monoclinic anhydrous oxalic acid (C2H2O4) in P21/c by GW (G0W0 from HSE06) → calculated band gap 7.36 eV
rhombohedral Na2 O6 Sn1 Te1 in R-3 by CAM-B3LYP+SOC → calculated band gap 5.96 eV
monoclinic bismuth orthoniobate (BiNbO4) in P2/c by hybrid DFT (HSE06) → calculated band gap 3.34 eV; vs expt.: BiNbO4 (Pnna): optical gap = 3.08 eV (at an unstated temperature, by diffuse reflectance, on a polycrystal)
tetragonal Cu1 Hf1 Pt2 in I4/mmm by hybrid DFT (HSE06) → calculated band gap 0.00 eV
orthorhombic Ag1 Sn2 Te3 in Immm, under uniaxial strain of +1% in the [010] direction by hybrid DFT (HSE06) → calculated band gap 0.00 eV
Na2HgSe2 in I4/mmm, -1.6% biaxial strain in the (001) plane by GW (G0W0 from r2SCAN) → calculated band gap 2.71 eV
rhombohedral Ag2 Cl6 Pb1 Sr1 in R-3, under uniaxial strain of +1.5% in the [1-100] direction by LDA (VWN) (remark: doubtful: the k-points may have missed a band edge, or a crossing of bands) → calculated band gap 3.02 eV
tetragonal Be1 Cd2 Mg1 Te4 in P-42m, -1.6% (001) biaxial strain by DD-r2SCANH → calculated band gap 2.74 eV
Ti2GaN MAX phase by hybrid DFT (HSE06) → calculated band gap 0.00 eV
tetragonal Al2 Ru1 Ti1 in I-4m2 by MGGAC → calculated band gap 0.76 eV
trigonal zinc silicon nitride (ZnSiN2) in P3m1, under uniaxial strain of +0.75% in the [11-20] direction by DD-PBE0 → calculated band gap 2.07 eV
triclinic Al1 Ga1 In2 S4 in P1, fixed In2AlGaSe4 cell by BEEF-vdW → calculated band gap 1.89 eV
tetragonal Au4 Pt5 in I4/mmm by DFT (r2SCAN) → calculated band gap 0.00 eV
Zn2Ga3ScO8 in R-3m by DFT-PBEsol → calculated band gap 2.56 eV
trigonal Ba1 Li2 S2 in P-3m1 by DFT (r2SCAN) → calculated band gap 3.18 eV
trigonal Pt1 S2 Se4 V2 in P3m1 by HISS → calculated band gap 0.00 eV